## TiSnS<sub>3</sub>Se (space group P3m1), neutral titanium-on-tin antisite, 24-atom supercell, referenced to the pure elements
PBE+D3(BJ) results
ΔE<sub>f</sub>: -2.1 eV

## Pa3Sb4 (space group I-43d), Zr substituting for Pa, 8.33% Zr
DFT (r2SCAN) results
density of electronic states g(E) within roughly 0.4 eV on either side of the Fermi level: 2.094 states/eV per atom

## HfZr2TiSi4 (space group Pm), Mn substituting for Zr (site 1 of 2), 1 in 8
DFT-PBE results
density of electronic states g(E) within roughly 0.4 eV on either side of the Fermi level: 0.396 states/eV per atom
electron spin polarization in an energy window around E<sub>F</sub>: 8.01 %
total spin moment per cell: 2.905 μB
max. atomic spin moment m<sub>s</sub>: 2.871 μB

## W<sub>2</sub>MoGe<sub>2</sub>Si<sub>4</sub>(010) surface (space group Imm2), 9.8 Å thick layer
DFT (r2SCAN) results
remark: doubtful: it includes the strain energy of another functional's geometry
specific surface energy: 2.4 J m⁻²

## GeBi<sub>2</sub>Te<sub>4</sub>, neutral germanium vacancy in a sheet, +1% equibiaxial in-plane strain on a 28-atom cell, with the pure elements as reservoirs
DFT-PBEsol results
remark: doubtful
ΔE<sub>f</sub>: 1.4 eV

## ordered Cs<sub>0.5</sub>Rb<sub>0.5</sub>(010) surface (space group P2<sub>1</sub>/m), 12.6 Å thick layer
DFT-PBEsol results
E<sub>vac</sub> − E<sub>F</sub>: 2.2 eV

## HfN (space group P63/mmc), (10-10) surface, 10.8 Å film
DFT-PBEsol results
specific surface energy: 2.5 J m⁻²

## orthorhombic BaCl<sub>2</sub>(010) surface (space group Pnma), 4.7 Å thick layer
DFT (r2SCAN) results
specific surface energy: 0.2 J m⁻²

## Sn<sub>2</sub>BiSb<sub>3</sub>Te<sub>8</sub> (space group Pm), nanosheet, N = 2 layers
rev-vdW-DF2 results
hole effective mass m<sub>h</sub>* harmonically averaged over directions: 0.370 mₑ

## rock-salt YN (space group Fm-3m), (001) surface, 17.2 Å film
HSE06@PBE results
calculated min. direct gap: 1.316 eV
measured: bulk YN (Fm-3m): smallest direct gap 1.45 eV (powder, optical absorption edge)

## WTi<sub>7</sub>N<sub>8</sub> (space group P-3m1), neutral titanium vacancy (site 1 of 3), cell size N<sub>atoms</sub> = 32
DFT (r2SCAN) results
mean radial shift ⟨Δr⟩ of the defect's first neighbours (negative if inward): 0.081 Å
maximum change in position of a host atom: 0.240 Å

## Mg2MnB6 (space group C2/m), (001) surface, 12.4 Å film
PET-OMat-S (machine-learned potential) results
specific surface energy: 1.8 J m⁻²

## ordered Hg<sub>0.5</sub>Zn<sub>0.5</sub>Se(11-20) surface (space group R3m), 4.1 Å thick layer
DFT-PBEsol results
ionization potential (IP): 5.6 eV

## Sn<sub>2</sub>Si<sub>3</sub>GeN<sub>8</sub> (space group Pm)
PET-MAD-S 1.6 (machine-learned potential) results
isotropic aggregate V<sub>P</sub>: 7.233 km s⁻¹
v<sub>t</sub> (polycrystal): 3.959 km s⁻¹
elastic Debye temperature θ<sub>D</sub>: 566.6 K

## InScZnO<sub>4</sub> (space group R3m), neutral zinc vacancy, 49-atom supercell, referenced to the pure elements
DFT-PBEsol results
ΔE<sub>f</sub>: 5.9 eV

## Ge2SnSiO8 (space group Pmmm)
DFT-PBEsol results
mean Sn–neighbor distance (6 nearest neighbors): 2.010 Å

## SnSSe (space group P6<sub>3</sub>mc), phosphorus at the selenium position, +0.75% biaxial strain in the (0001) plane (indexed on the ordered cell), 1 in 8
PET-OMat-S (machine-learned potential) results
remark: doubtful: it includes the strain energy of another functional's geometry
substitution energy: 1.8 eV

## WMoTe4 (space group Cm)
r2SCAN+rVV10 results
calculated energy band gap: 1.0 eV

## GaBAsN (space group Cm)
DFT-PBEsol results
G<sub>VRH</sub>: 94.82 GPa
isotropic Young's modulus in the Voigt–Reuss–Hill (VRH) scheme: 233.2 GPa
highest Γ-point phonon frequency of the simulation cell: 876.9 cm⁻¹
energy of mixing ΔE<sub>mix</sub> (reference states: GaBN<sub>2</sub> and GaBAs<sub>2</sub>, both in space group P3m1): 61.59 meV/atom
ν<sub>H</sub>: 0.230
isotropic aggregate V<sub>P</sub>: 6.926 km s⁻¹

## ZnSe, slab cut parallel to the (110) plane, ≈12-Å-thick layer
HSE06@PBE results
calculated energy band gap: 2.7 eV

## BiSbSeTe2, neutral Te vacancy (next to 2 Bi and 1 Sb) in a sheet, 20-atom cell
hybrid DFT (HSE06) results
remark: doubtful
ionization potential (IP): 4.9 eV

## TaNb3As6P2 (space group Cm)
MACE-MPA-0 (machine-learned potential) results
K<sub>0</sub>: 150 GPa

## ordered Ga<sub>0.8</sub>Al<sub>0.2</sub>As(010) surface (space group Cm), 8.2 Å thick layer
DFT-PBE results
ionization potential (IP): 5.1 eV

## ordered In<sub>0.75</sub>Ga<sub>0.25</sub>Se (space group Cm), nanosheet, N = 2 layers
PBEsol+D3(BJ) results
remark: doubtful
E<sub>vac</sub> − E<sub>CBM</sub>: 4.8 eV